DFT results

As3 Mg2 Sn2 (R3m), (112̄0) face, 8.1 Å thick film by DFT (PBEsol) => computed smallest valence-to-conduction band gap at the same k-point 0.442 eV
Al1 As3 Ga3 Sb1 (Cm), (0 1 0) face, 8.2 Å thick film by HSE06@PBE => computed smallest valence-to-conduction band gap at the same k-point 1.890 eV
chalcopyrite InGaP2 (I-42d), (110) surface, 4.0 Å film by HSE06@PBE => computed smallest valence-to-conduction band gap at the same k-point 2.734 eV; vs experimental value: bulk InGaP2 (alloy, F-43m): band gap = 1.9 eV (295 K)
C2 Si1 Ti1 (P6₃mc), (101̄0) face, 5.6 Å thick film by DFT (PBE) => computed smallest valence-to-conduction band gap at the same k-point 1.031 eV